DFT results

Task: estimate the evGW@r2SCAN result for SrCu2SiSSe3 in P1.
Answer: calculated smallest direct gap 2.363 eV

Task: estimate the DFT-HSE06 result for the magnesium zinc tin arsenide MgZnSn2As4 in Pc (on the lattice of MgZnGe2As4).
Answer: calculated smallest direct gap 1.426 eV

Task: estimate the DD-PBE0 result for Rb2GaScO4 in P2/m (on the lattice of K2GaScO4).
Answer: calculated smallest direct gap 5.886 eV

Task: estimate the DFT-HSE06 result for Cs3TaO2S2 in Imm2 (on the lattice of Cs3VO2S2).
Answer: calculated smallest direct gap 4.236 eV

Q: What does optPBE-vdW give for α-GeTe in R3m (+3.6% shear strain between [11-20] and [1-100])?
A: The calculated smallest direct gap is 0.871 eV.

Q: What does DFT-HSE06 give for half-Heusler TiIrSb in F-43m?
A: The calculated smallest direct gap is 2.601 eV, the hole mass (harmonic mean over directions) is 0.521 m_e, the shear modulus (Hill average) is 77.30 GPa, the Young's modulus (Hill average) is 201.8 GPa, the elastic constant C11 is 267.6 GPa and the elastic constant C12 is 125.7 GPa.
Measurements on it find a smallest direct gap of 2.4 eV (powder, diffuse reflectance).

Q: What does DFT-HSE06 give for rutile HfO2 in P4_2/mnm?
A: The calculated smallest direct gap is 5.615 eV.
Experiment gives HfO2 (monoclinic, P21/c) a smallest direct gap of 5.61 eV (powder, 300 K, diffuse reflectance).

Task: estimate the MGGAC result for 4H-ZnS in P63mc (+1.6% uniaxial strain along [0001]).
Answer: calculated smallest direct gap 3.269 eV
As measured, unstrained ZnS (4H, P63mc) has a band gap of 3.85 eV.

Task: estimate the PBE0@PBE result for the cadmium zinc sulfide CdZn2S3 in P3m1.
Answer: calculated smallest direct gap 3.307 eV

Task: estimate the QSGW result for SnPtS2Se2 in P3m1.
Answer: calculated smallest direct gap 2.105 eV

Task: estimate the r2SCAN50 result for the cadmium hafnium oxide CdHfO3 in R-3 (+2.4% biaxial strain in the (10-10) plane, other dimensions held).
Answer: calculated smallest direct gap 7.697 eV

Q: What does DFT-HSE06 give for the mercury zinc telluride HgZnTe2 in P-4m2?
A: The calculated smallest direct gap is 0.901 eV.